Calculated properties

* TlCuSe<sub>4</sub> [Pna2<sub>1</sub>]: Boltzmann equation in r2SCAN+rVV10 wave-like tunneling fraction of the lattice thermal conductivity at 300 K from the Boltzmann transport equation with r2SCAN 34.00 %, max/min LTC anisotropy at 300 K (DFT-r2SCAN + BTE) 2.33, smallest eigenvalue of the κ<sub>L</sub> tensor at 300 K (r2SCAN-BTE) 0.21 W/m-K, average relative linewidth ⟨Γ/ω⟩ at 300 K from the r2SCAN phonon Boltzmann equation 5.20 %, r²SCAN+rVV10 κ<sub>l</sub>,avg at T = 300 K 0.32 W/m-K
* NiO<sub>2</sub> [Pnma]: r2SCAN+U+rVV10 shear modulus 100 GPa, Young's modulus of elasticity 253 GPa
* SnS [P4/nmm]: hybrid DFT (HSE06) calculated direct gap E<sub>g</sub>^dir 0.72 eV [lab value: SnS (α, orthorhombic): smallest direct gap 1.3 eV]
* GeNb9O9Cl20F [Cm]: r2SCAN+D4 E<sub>form</sub> -2.1 eV/atom
* MnNiAl<sub>2</sub> [Pmma]: DFT (r2SCAN) (remark: the magnetic order is undecided) maximum magnetic moment on an individual atom 3.14 μB, magnetization 0.00 T, magnitude of the spin polarisation of the Fermi-level density of states 0.00 %, energetic preference for ferromagnetism over the lowest-lying alternative ordering -3 meV per magnetic atom [lab value: Ni0.5Mn0.5Al (alloy, Pm-3m): saturation moment per atom 0.385 μB (4 K, vibrating sample magnetometry)]
* η-MgZn<sub>2</sub>: DFT (r2SCAN) density ρ 5.36 g/cc, E<sub>hull</sub> (compound itself excluded from the hull) -21 meV per atom, cohesive energy of the solid 1.72 eV/atom, electronic density of states at the Fermi level N(E<sub>F</sub>) 0.21 per eV per atom [lab value: MgZn2 (η', distorted Ni2In (B8_2) type, P21/m): density 4.34 g/cm³ (density from lattice constants, precipitate in Al-Zn-Mg alloy, electron diffraction)]
* LiMg<sub>3</sub>Pd<sub>3</sub>GeSb<sub>2</sub> [Imm2]: r2SCAN+rVV10 variation of reflectance R with polarisation at 633 nm 3 points, color coordinate difference a* − b* 54
* CaGa2Al2Ti5N10 [P3m1], (0001) surface: DFT (r2SCAN) surface formation energy 1.7 J/m²
* Cs4GaAlBi4 [Pnma], (100) surface: DFT (r2SCAN) surface formation energy 0.2 J/m²
* ScTi<sub>2</sub>B<sub>2</sub>N<sub>2</sub> [P-6m2]: DFT (r2SCAN) (remark: the magnetic order is undecided) maximum magnetic moment on an individual atom 0.43 μB, magnetization 0.07 T, magnitude of the spin polarisation of the Fermi-level density of states 30 %, energetic preference for ferromagnetism over the lowest-lying alternative ordering 0.0 meV per magnetic atom
* TaW2GeSi5 [I4mm]: DFT (r2SCAN) density ρ 10.03 g/cc, E<sub>hull</sub> (compound itself excluded from the hull) 64 meV per atom, cohesive energy of the solid 5.95 eV/atom, electronic density of states at the Fermi level N(E<sub>F</sub>) 0.18 per eV per atom
* YScTi<sub>2</sub>B<sub>8</sub> [P6/mmm]: DFT (r2SCAN) volume 10 Å³ per atom
* CdIn [R-3m]: DFT-LDA shear modulus 16 GPa, Young's modulus of elasticity 44 GPa
* BaSn<sub>2</sub> [P-3m1]: DFT (r2SCAN) calculated E<sub>g</sub> 0.0 eV
* Ga2Te5 [I4/m], temperature: 600, bands: hse06, carriers: holes, doping: 19: AMSET without the carriers' screening of phonons (r2SCAN's bands fitted to HSE06's, with spin-orbit coupling) polar optical phonon (POP) fraction of intrinsic hole scattering at 600 K 87 %, inverse hole lifetime due to polar phonons in the impurity-free crystal at 600 K 124.9 per ps, electrical conductivity σ computed with AMSET for 10¹⁹ cm⁻³ hole doping at 600 K 34 S/cm, S (AMSET, p = 10¹⁹ cm⁻³, T = 600 K) 482 uV/K
* Er<sub>11</sub>Ga<sub>2</sub>Si<sub>10</sub> [Immm]: r2SCAN+rVV10 K<sub>0</sub> 100 GPa
* δ′-LiAl<sub>3</sub> [Pm-3m]: DFT (r2SCAN) volume 16 Å³ per atom
* TlSbO<sub>2</sub> [C2/c]: DD-RSH-CAM with spin-orbit coupling calculated smallest vertical gap relative to the band gap E<sub>g</sub>, both from DD-RSH-CAM 1.22 eV
* LuYCo<sub>4</sub> [P-3m1]: DFT (r2SCAN) calculated E<sub>g</sub> 0.0 eV
* NaMgP7 [P213]: r2SCAN+rVV10 volume 22 Å³ per atom
* ordered Ga<sub>0.5</sub>Al<sub>1.5</sub>O<sub>3</sub> [Ia-3]: DFT (r2SCAN) K<sub>0</sub> 233 GPa
* BaGe<sub>2</sub>B<sub>6</sub> [R3m]: DFT (r2SCAN) net magnetic moment μ 0.0 μB per atom
* monoclinic ZnAs<sub>2</sub>: an independent-particle absorption spectrum (r2SCAN, shifted to HSE06's gap) calculated optical absorption edge minus bandgap 0.13 eV, birefringence at 589 nm 0.410, n at 589 nm 3.74
* LiSc<sub>3</sub>As<sub>2</sub>TeS [R3m]: DFT (r2SCAN) volume 21 Å³ per atom